| formula | space group | case | theory | remark | formation energy [eV/atom] | expt. |
|---|---|---|---|---|---|---|
| WS3 | P-1 | - | LDA | doubtful: it includes the strain energy of another functional's geometry | -0.58 | - |
| CaSiCl6 | Fm-3m | - | PET-MAD-S 1.6 (machine-learned potential) | - | -1.59 | - |
| ZrCu2Te3 | P2_1/m | - | rev-vdW-DF2 | - | -0.48 | - |
| SnAsTe3 | P2_1/m | - | TPSS | doubtful: it includes the strain energy of another functional's geometry | -0.10 | - |
| UNa2Br6 | Fm-3m | - | PET-OMat-S (machine-learned potential) | - | -1.47 | - |
| Ti5NbC3 | P31m | - | PBEsol | - | -0.65 | - |
| Ag2ZnSc2S5 | Cm | - | r2SCAN | - | -1.21 | - |
| Cd2Sn2Sb3P | C2 | - | LDA | doubtful: it includes the strain energy of another functional's geometry | 0.00 | - |
| Sn3In2Pd3 | R-3m | - | rev-vdW-DF2 | doubtful: it includes the strain energy of another functional's geometry | -0.05 | - |
| V2PdS6 | C2/m | - | LDA | doubtful: it includes the strain energy of another functional's geometry | -0.88 | - |
| AlGa3N2As2 | Pm | - | LAK | doubtful: it includes the strain energy of another functional's geometry | -0.28 | - |
| RuTa3 | Pm-3n | - | PET-OMat-S (machine-learned potential) | - | -0.24 | - |
| HgZnSe2 | Ima2 | - | MS0 | doubtful: it includes the strain energy of another functional's geometry | -0.43 | - |
| GaIn3As3Sb | Cm | - | PBEsol | - | -0.15 | - |
| Pd5PbAs | P4/mmm | - | PBEsol | - | -0.35 | - |
| CrLi2Br5 | Cm | - | PBEsol | - | -1.20 | - |
| BeAg2GeS4 | I-4 | - | MS2 | doubtful: it includes the strain energy of another functional's geometry | -0.46 | - |
| Ga4PBi3 | R3m | - | MS0 | doubtful: it includes the strain energy of another functional's geometry | 0.01 | - |
| Au6TiHf3 | Amm2 | - | PBEsol | - | -0.53 | - |
| RuCoTi2Ge2 | Pmc2_1 | - | HSE06 | - | -0.59 | - |
| In9Ir2Sr | P6/mmm | - | vdW-DF-cx | doubtful: it includes the strain energy of another functional's geometry | -0.19 | - |
| Ir6TaNb | P-6m2 | - | LDA | doubtful: it includes the strain energy of another functional's geometry | -0.64 | - |
| HgMgCa2As4 | I-4m2 | - | AM05 | doubtful: it includes the strain energy of another functional's geometry | -0.73 | - |
| Bi2Tl2Ca | I4/mmm | - | HSE06 | - | -0.25 | - |
| HgCd3SSe3 | Pm | - | PET-OMAD-S (machine-learned potential) | - | -0.48 | - |
| SnFeAg2S4 | Fmm2 | - | LDA | doubtful: it includes the strain energy of another functional's geometry | -0.29 | SnFeAg2S4 (I-42m): formation enthalpy = -322.1 kJ/mol (298 K, solid-state EMF) |
| copper indium telluride | Pm | - | LDA | doubtful: it includes the strain energy of another functional's geometry | -0.06 | CuInTe2 (I-42d): formation enthalpy = -107.1 kJ/mol, or -0.2775 eV/atom |
| VMo2TaO8 | P3m1 | - | rev-vdW-DF2 | - | -2.19 | - |
| Hf3ZrSe8 | R-3m | - | SevenNet-l3i5 (machine-learned potential) | doubtful: it includes the strain energy of another functional's geometry | -1.33 | - |
| vanadium ditelluride | P-6m2 | ferromagnetic order | rev-vdW-DF2 | - | -0.28 | - |
| Pt6Cu3AlIn2 | C2/m | - | PET-OMat-S (machine-learned potential) | - | -0.47 | - |
| PdPtRhV | P4mm | - | LDA | doubtful: it includes the strain energy of another functional's geometry | -0.33 | - |